Ca2PtGe2 in C2/m, neutral Pt-on-Ge antisite (9-fold site), 30-atom cell | DFT (r2SCAN) | density of states N(E) averaged over approximately E_F ± 0.4 eV: 0.399 states/eV per atom
rhombohedral MoB2 | optB88-vdW | density of states N(E) averaged over approximately E_F ± 0.4 eV: 0.302 states/eV per atom
NaLiBe2As2 in P-3m1, #164, (11-20) facet, thickness t = 7.6 Å | TPSS (remark: doubtful: it includes the strain energy of another functional's geometry) | specific surface energy: 0.60 J/m2
NaBaHgSb in F-43m, #216, neutral vacancy on the barium sublattice, 32-atom supercell, referenced to the pure elements | DFT (r2SCAN) (remark: doubtful: two programs disagree under PBEsol) | formation energy: 3.31 eV
C14 Laves phase CaCd2, (10-10) facet, thickness t = 5.1 Å | v2-sregTM | vacuum work function: 3.13 eV
NaLi2AgI4 in I-42m, #121 | PET-MAD-S 1.6+D3(BJ) (machine-learned potential) | compression modulus: 18 GPa
Nb5W4 in I4/mmm, (110) surface, 13.7 Å film | SevenNet-l3i5 (machine-learned potential) | specific surface energy: 2.45 J/m2
Hf3TiN4 in P4/mmm, #123, carbon-for-nitrogen substitution (next to 2 Hf and 4 Ti), substitution level 1/16 | DFT (r2SCAN) | ΔE_sub: 1.12 eV
CrCo7 in Fm-3m, #225 | DFT (r2SCAN) | density of states N(E) averaged over approximately E_F ± 0.4 eV: 0.895 states/eV per atom | spin polarization around the Fermi energy: -10.27 % | largest atomic spin magnetic moment: 2.048 μB
LiSrP in P-6m2, #187, lanthanum-for-strontium substitution, substitution level 1/8 | hybrid DFT (HSE06) | calculated max. energy gap near E_F: 1.053 eV | calculated HOMO-LUMO energy gap ΔE_HL: 0.000 eV | M_tot per cell: 1 μB | largest atomic spin magnetic moment: 0.090 μB
Sc4Ge2O in I4/mmm, #139, (1 0 0) facet, thickness t = 4.1 Å | DFT (r2SCAN) | density of states N(E) averaged over approximately E_F ± 0.2 eV: 1.435 states/eV per atom
VCl3 in P-31m, #162, two-dimensional (2D) nanosheet, 2-layer slab | rVV10 | energy of cleavage: 0.29 J/m2
MgC2 in P42/mnm, #136, rhodium-for-magnesium substitution, substitution level 1/16 | DFT-PBEsol | M_tot per cell: 0.996 μB | largest atomic spin magnetic moment: 0.705 μB
Sc2InN3 in Cmcm, (001) surface, 4.5 Å film | DFT (r2SCAN) | calculated direct gap E_g,dir: 1.838 eV
In5Al2As7 in P1, #1 | DFT-PBEsol | calculated HOMO-LUMO energy gap ΔE_HL: 0.185 eV
BaO6Br2 in C2/c, #15, (1 1 0) facet, thickness t = 12.3 Å | DFT-PBEsol | specific surface energy: 0.25 J/m2
V2O5 in C2/m, sheet, 1 layer | HSE06+D3 | calculated band gap: 3.66 eV [experimental value: bulk V2O5 (orthorhombic alpha-V2O5, Pmmn): optical gap 2.47 eV (powder, UV-Vis absorption)]
PtPd4Ni4 in I4/mmm, #139 | DFT-PBEsol | V/N: 12.9 A^3/atom
CdZnO2 in P1, #1 | HSEsol | calculated band gap: 1.37 eV
ScTi2Ru3 in P4/mmm, (101) surface, 11.7 Å film | HISS | vacuum work function: 3.64 eV
NaSrBi in P-62m, #189, (10-10) facet, thickness t = 14.4 Å | WC | electron affinity: 2.02 eV
Hf3ZrN in Pm-3m, #221 | HISS | density of states N(E) averaged over approximately E_F ± 0.4 eV: 0.709 states/eV per atom | G_VRH: 84.74 GPa | modulus of elasticity (Hill average): 214.3 GPa | C11: 233.3 GPa | C12: 110.6 GPa | C44: 105.2 GPa
MoRh3Al2 in P4/mmm, #123, iron-for-rhodium substitution (13-fold site), substitution level 1/12 | DFT (r2SCAN) | ΔE_sub: 1.31 eV
CoAl3 in P42/mnm, #136, (1 0 0) facet, thickness t = 15.5 Å | hybrid DFT (HSE06) (remark: doubtful: it includes the strain energy of another functional's geometry) | specific surface energy: 2.12 J/m2